According to r2SCAN meta-GGA, CsAuTe (Cmcm) has a volume of 43 Å^3/atom. In the lab, CsAuTe (Pmma) shows a volume of 39.55 Å³/atom (diffraction).

At the PBEsol+DMFT level, A15 Nb3Al (Pm-3n) shows a long-time d-shell moment in the paramagnet (maximum over sites) of 0.194 μB, a maximum equal-time d-shell moment of 1.745 μB and a quasiparticle mass enhancement 1/Z of 1.140.